First-principles data

Within r2SCAN, tetragonal CsAuI3 is found to have a theoretical smallest direct gap of 0.802 eV. Measurements on CsAuI3 (I4/mmm) find an optical gap of 1.31 eV (distorted perovskite, optical reflectivity).
CdZnSSe (P3m1) was studied in HSE06@PBE, where its theoretical smallest direct gap equals 1.438 eV. Experimentally, Cd0.5Zn0.5S0.5Se0.5 (wurtzite, P63mc) has a band gap of 2.43 eV (film, 300 K, optical transmission).
Within HSE06, cubic strontium titanate (-1% biaxial strain in the (001) plane) is found to have a theoretical smallest direct gap of 3.569 eV. In the lab, unstrained SrTiO3 (cubic perovskite, Pm-3m) shows a smallest direct gap of 3.75 eV (Γ-Γ).
Within HSE03, wurtzite InP (P63mc) (+2% biaxial strain in the (0001) plane, other dimensions held) is found to have a theoretical smallest direct gap of 1.190 eV. Experiment gives InP (P63mc) a band gap of 1.42 eV (nanostructure, 300 K, photoluminescence).